First-principles data

| Formula | Space group | Case | Theory | Remark | Result | expt. |
|---|---|---|---|---|---|---|
| ordered Ge0.25Si0.75 | P-4m2, tetragonal | +2.4% uniaxial strain parallel to [100] | r2SCAN meta-GGA | - | calculated smallest direct gap 0.522 eV | - |
| MgBeCd4Se2Te4 | C2, monoclinic | -1% uniaxial strain parallel to [010] | PBE0 | - | calculated smallest direct gap 2.408 eV | - |
| Tl4InBr3I2 | C2/m, monoclinic | - | HSE06 hybrid DFT | - | calculated smallest direct gap 2.484 eV | - |
| ruthenium platinum oxide RuPtO4 | Cmmm, orthorhombic | -2.4% (001) biaxial strain | HISS | doubtful: the run may have ended in a false, metastable or unconverged electronic or spin state | calculated smallest direct gap 0.841 eV | - |
| TiGeO4 | I-4m2, tetragonal | - | HSEsol | - | calculated smallest direct gap 4.194 eV | - |
| yttrium gallium nitride YGaN2 | P-4m2, tetragonal | -0.5% uniaxial strain parallel to [100] | HSE06 hybrid DFT | - | calculated smallest direct gap 2.910 eV | - |
| yavapaiite-type BaGeP2O8 | C2/m | - | revTPSS | - | calculated smallest direct gap 4.966 eV | - |
| CsLi2TeBr | I4mm, tetragonal | - | HSE06 hybrid DFT | - | calculated smallest direct gap 3.587 eV | - |
| ordered CuIn0.5Al0.5S2 | I-42m, tetragonal | - | DFT (PBEsol) | - | calculated smallest direct gap 0.530 eV | - |
| potassium aluminum hydride K2AlH5 | P4/mmm, tetragonal | - | HSE06 hybrid DFT | - | calculated smallest direct gap 3.705 eV | - |
| La2AgP2O | C2/m, monoclinic | - | AM05 | doubtful: the gap is so narrow that the bands may be crossed or inverted | calculated smallest direct gap 0.163 eV | - |
| CdB2SiO6 | R-3, rhombohedral | - | B1WC | - | calculated smallest direct gap 6.107 eV | - |
| gold copper indium oxide AuCuIn2O4 | P-6m2, hexagonal | - | r2SCAN meta-GGA | - | calculated smallest direct gap 1.079 eV | - |
| ordered Hg0.2Cd0.8S0.2Se0.8 | R3m, rhombohedral | - | HSE06 hybrid DFT | - | calculated smallest direct gap 0.939 eV | - |
| calcium aluminum sulfide CaAl2S4 | I422, tetragonal | - | r2SCANh | - | calculated smallest direct gap 4.822 eV | CaAl2S4 (Fddd): optical gap = 4.83 eV (at 13 K, by optical absorption, on a single crystal) |
| sodium strontium arsenide Na4SrAs2 | R-3m, rhombohedral | - | M11 | - | calculated smallest direct gap 4.962 eV | - |
| magnesium zinc indium oxide MgZn2In2O6 | R3m, rhombohedral | +2% (11-20) biaxial strain | r2SCAN meta-GGA | - | calculated smallest direct gap 1.425 eV | - |
| Pb5S4Se | R-3m | - | HSE06 hybrid DFT | - | calculated smallest direct gap 0.828 eV | - |
| ZrGe2C3 | Imm2, orthorhombic | lattice parameters set to ZrSi2C3 values | B3LYP | - | calculated smallest direct gap 1.896 eV | - |
| Ga2BAs3 | I-4m2 | -1.5% biaxial strain in the (001) plane | HSE06 hybrid DFT | - | calculated smallest direct gap 1.385 eV | - |
| CsPdO6Br | P312 | - | DFT-LDA | - | calculated smallest direct gap 1.443 eV | - |
| chalcopyrite AgInS2 | - | - | B3PW91 | - | calculated smallest direct gap 1.748 eV | band gap = 1.9 eV (chalcopyrite, 298 K, low-temperature form) |
| magnesium titanium oxide Mg2TiO4 | P-3m1, trigonal | applied [1-100]–[0001] shear of +1.5% | RS-DDH | - | calculated smallest direct gap 7.248 eV | - |
| ZnS | P3m1 | +0.8% biaxial strain in the (0001) plane | HSE06 hybrid DFT | - | calculated smallest direct gap 3.355 eV | unstrained ZnS (zincblende, F-43m): band gap = 3.68 eV (300 K) |
| MgInBr2Cl | P4/mmm, tetragonal | [110] axis strained by +3%, remaining dimensions unchanged | DFT-LDA | - | calculated smallest direct gap 2.438 eV | - |
| LaBiO2Se | P21/m, monoclinic | - | DD-r2SCANH | - | calculated smallest direct gap 3.786 eV | - |
| ordered Mg0.25Cd0.75Se | R3m, rhombohedral | - | mTASK | - | calculated smallest direct gap 2.587 eV | - |
| IrPS | P213, cubic | +1.2% uniaxial strain parallel to [001] | HSE06 hybrid DFT | - | calculated smallest direct gap 3.192 eV; energy relative to the unstrained cell 3.008 meV/atom; uniaxial stress, positive in tension 5.327 GPa | - |
| barium calcium bismuth fluoride BaCaBiF | P4/nmm, tetragonal | - | r2SCAN+SOC | - | calculated smallest direct gap 1.004 eV | - |
| cesium yttrium selenide CsYSe2 | P-3m1, trigonal | - | LDA+SOC | - | calculated smallest direct gap 1.666 eV | - |
| Ga5As2Sb3 | I-4m2 | - | HSE06 hybrid DFT | - | calculated smallest direct gap 0.797 eV | - |
| wurtzite InAs | P63mc, hexagonal | - | PBE0-1/3 | - | calculated smallest direct gap 1.464 eV | InAs (wurtzite, P63mc): band gap = 0.48 eV (nanostructure, 10 K, polarized photocurrent spectroscopy) |